Simulation summary

LDA gives ZnPbTe2 in P-4m2, #115 a theoretical band gap of 0.0 eV.
HSE06 gives Au2K2I3F3 in Fmm2, #42 a theoretical band gap of 0.8 eV.
HSE06@PBE gives matlockite (PbFCl) in P4/nmm a theoretical band gap of 4.5 eV. When PbFCl (P4/nmm) is measured, the band gap is 5.2 eV (single crystal, reflection spectroscopy).
PBE gives LaYAl2O6 in P-3m1 (on the lattice of LaYSc2O6) a theoretical band gap of 2.6 eV.
HSE06@PBE gives SnGeS2 in P21/m, #11 a theoretical band gap of 1.2 eV.
HSE06@PBE gives GeSi2N4 in P21/m, #11 (-1% isotropic strain within the (010) plane) a theoretical band gap of 5.3 eV.
HSE06@PBE gives Al3In3AsSb5 in Pmm2, #25 a theoretical band gap of 0.9 eV.
HSE03 gives BiSbSeTe2 in Cm, #8 a theoretical band gap of 0.1 eV.
HSE03 predicts that ZrAl2O5 in Cmcm, #63 (+3% (001) biaxial strain, out-of-plane dimension fixed) has a theoretical band gap of 6.1 eV.
HSE06@PBE gives h-boron nitride in P63/mmc, #194 (-3% isotropic strain within the (0001) plane) a theoretical band gap of 5.1 eV. In experiments on unstrained BN (hexagonal, P63/mmc), the band gap is 6.4 eV (approximate).
PBE+D3(BJ) gives SnZnO2 in Pm (at 8 GPa) a theoretical band gap of 0.0 eV.
HSE06@PBE predicts that InGa2P3 in I-4m2 (+6.75% shear strain between [100] and [001]) has a theoretical band gap of 1.6 eV.
HSE06 predicts that a sheet of GaTe has a theoretical band gap of 2.3 eV.
PBEsol gives Pb2AsTaO6 in Amm2, #38 (+2% strain along [001], no Poisson relaxation) a theoretical band gap of 0.9 eV.
PBEsol predicts that Al2GaSc2As5 in Imm2, #44 has a theoretical band gap of 1.0 eV.
PBEsol0 predicts that Pb2LiCsCl6 in P4/mmm, #123 (under an applied pressure of 3 GPa) has a theoretical band gap of 3.6 eV.